DFT results

double perovskite WNiBa₂O₆ by r²SCAN+U (remark: without LO-TO splitting) -> maximum zone-center phonon frequency (no LO-TO splitting) 814 cm⁻¹ [expt.: highest zone-centre phonon = 816 cm⁻¹ (powder, Raman)]
orthorhombic Mg₂C₃ [Pnnm], holes by HSE06 + spin-orbit coupling -> thermoelectric power (TEP) at room temperature with doping of 1e+18 per cubic centimetre 604 uV/K, thermoelectric power (TEP) at room temperature with doping of 1e+19 per cubic centimetre 406 uV/K, thermoelectric power (TEP) at room temperature with doping of 1e+20 per cubic centimetre 212 uV/K, thermoelectric power (TEP) at room temperature with doping of 1e+21 per cubic centimetre 65 uV/K
M-type TaLuO₄ [C2/c] by DFT (r2SCAN) -> highest lattice vibrational frequency 843 cm⁻¹, highest Γ-point LO phonon wavenumber 832 cm⁻¹, mean phonon frequency 363 cm⁻¹, Debye temperature from the mean phonon frequency 695 K, max. phononic bandgap width 0 cm⁻¹, E_ZPE 67.4 meV per atom
rhombohedral BiSbTeSe₂ [R3m] by r²SCAN+rVV10 and r²SCAN -> electron polaron coupling constant α 0.422, conduction-band polaron binding energy 7.6 meV, effective mass of the electron polaron 0.23 m_e, α_h 0.571, hole-polaron binding energy E_b 10 meV, polaronic hole mass 0.43 m_e